## Ga2SeS, freestanding sheet
PBE results
lattice constant a: 3.731 Å
height between the outermost atoms: 4.751 Å

## hexagonal zinc telluride [P63mc, #186], Ga_Zn, under +1% of biaxial strain in the (0001) plane, 25% Ga
PBE results
computed gap between filled and empty levels: 0.000 eV

## Ru2Ni3Si10 [Immm]
PBEsol results
formation energy: -0.46 eV/atom

## TiSiN2O [Cc, #9]
PBE results
computed widest gap near the Fermi level: 2.546 eV
computed gap between filled and empty levels: 2.546 eV

## Cd4Hg4TeS3Se4 [R3m, #160]
PBEsol results
volume: 28.0 Å³/atom

## bismuth oxytelluride (Bi2O2Te) [I4/mmm, #139], (101) face, 3.8 Å film
PBE results
computed band gap: 0.99 eV

## NbSi2 [P3212], neutral Nb-on-Si antisite, 27-atom cell, Nb-rich
RPBE results
remark: doubtful: it includes the strain energy of another functional's geometry
formation energy: 1.42 eV

## Zn4Sn2SiGeN8 [P1]
PW91 results
remark: doubtful: it includes the strain energy of another functional's geometry
formation energy: -0.21 eV/atom

## KNaLi6Pb2O8 [P1, #1], Ag_Li (site 5 of 6), 1 in 12
optB88-vdW results
remark: doubtful
computed widest gap near the Fermi level: 1.188 eV

## Ga5N2PSbAs [Cm, #8]
SevenNet-l3i5 (machine-learned potential) results
formation energy: -0.07 eV/atom

## intermetallic MoW5CoIr [Pmm2, #25]
PBE results
computed band gap: 0.00 eV

## CuCrS2 [R3m], (11-20) surface, 3.5 Å film
PBE results
computed band gap: 0.00 eV
expt.: CuCrS2 (R3m): band gap = 0.83 eV (nanostructure, UV-vis-NIR absorption)

## WMoSTe3 [Pmc21, #26], freestanding sheet, 2 layers
rev-vdW-DF2 results
mean distance to the nearest neighbour: 2.574 Å
height between the outermost atoms: 10.78 Å
mean spacing of the layers: 7.001 Å

## SbGe2 [P2, #3]
PET-OMAD-S (machine-learned potential) results
volume: 21.5 Å³/atom

## anticotunnite sodium sulfide, (001) face, 12.5 Å film
RPBE results
electron affinity: 1.83 eV

## sodium tantalum niobium oxide Na2TaNbO6 [R3, #146]
PBEsol results
remark: doubtful
hole mass (harmonic mean over directions): 4.643 m_e